Simulation summary

LiBO2 (P21/c), -1.5% biaxial strain in the (001) plane
functional: GLLB-SC
calculated band gap: 9.54 eV
observed: unstrained LiBO2 (P21/c): optical gap = 7.56 eV (vacuum-UV transmission cutoff)

CaLa₂S₄ (I4̄2d, No. 122), +1% biaxial strain in the (001) plane
functional: HSE06@PBE
calculated band gap: 3.17 eV
observed: unstrained CaLa2S4 (Th3P4 type, I-43d): band gap = 2.7 eV (powder)

InGaBiCl (P63mc)
functional: PBE+D3(BJ)
remark: doubtful: the gap is so narrow that the bands may be crossed or inverted
calculated band gap: 0.12 eV

scheelite GeHfO₄, -3% biaxial strain in the (001) plane
functional: PBEsol
calculated band gap: 4.53 eV

AsF5 (I4/m)
functional: PBE+D3(BJ)
calculated band gap: 3.93 eV

MgLa2O4 (I4/mmm), +0.8% biaxial strain in the (001) plane
functional: PBEsol
calculated band gap: 2.42 eV

AsCaCr₂P (I4mm, No. 107)
functional: PW91
calculated band gap: 0.00 eV

AlBiO₃ (R3m, No. 160)
functional: vdW-DF
calculated band gap: 0.00 eV

HfO2 (P42/nmc), +4.5% shear strain between [100] and [001]
functional: HSE06@PBE
calculated band gap: 6.55 eV
observed: unstrained HfO2 (phase not stated): band gap = 5.5 eV

Pb₂SSe (R3̄m, No. 166), +3% biaxial strain in the (11-20) plane, other dimensions held
functional: HSE06
calculated band gap: 0.95 eV
observed: unstrained PbS0.5Se0.5 (alloy, Fm-3m): band gap = 0.33 eV (300 K)

GdO₂ (Fm3̄m, No. 225), at 4 GPa
functional: PBEsol
calculated band gap: 0.00 eV

CdO₂Sn (Cm, No. 8)
functional: HSE06@PBE
calculated band gap: 1.78 eV

Al₆Ni₃PtRh₂ (Pmm2, No. 25), +4.5% biaxial strain in the (100) plane
functional: PBE
calculated band gap: 0.00 eV

Sb₂Ta₃ (R3̄m, No. 166)
functional: r2SCAN
calculated band gap: 0.00 eV

AlN (P6₃/mmc, No. 194), at 1.5 GPa
functional: LDA
calculated band gap: 1.97 eV
observed: AlN (wurtzite, P63mc) at ambient pressure: band gap = 6.1 eV (single crystal, 1.7 K, optical reflectance plus estimated exciton binding energy)

Al3As2Sb (Imm2), -1% uniaxial strain along [010]
functional: PBE
calculated band gap: 1.09 eV

AlO₃Sc (R3c, No. 161), +1.6% biaxial strain in the (0001) plane, other dimensions held
functional: PBEsol
calculated band gap: 4.59 eV

zinc-blende BP (F4̄3m, No. 216)
functional: GW (G0W0 from LDA)
calculated band gap: 2.03 eV
observed: band gap = 2.0 eV (zinc blende)

F₆KNa₂Sc (Fm3̄m, No. 225)
functional: r2SCANh
calculated band gap: 6.99 eV

Au₅Cu₃Sn₈ (P3̄m1, No. 164)
functional: PBEsol
calculated band gap: 0.00 eV

Ga₂In₂Se₃Te (P3m1, No. 156), -4.5% biaxial strain in the (0001) plane
functional: HSE06
remark: doubtful: the step to a band edge, which was taken from another method's bands, may not hold here
calculated band gap: 0.45 eV

PbSSnTe (R3m, No. 160), on the lattice of HgPbSTe
functional: PBE
calculated band gap: 0.00 eV

Ge₃HfO₈ (Amm2, No. 38)
functional: HSE06
calculated band gap: 3.52 eV

BaIn₄ (I4/mmm, No. 139)
functional: WC
calculated band gap: 0.00 eV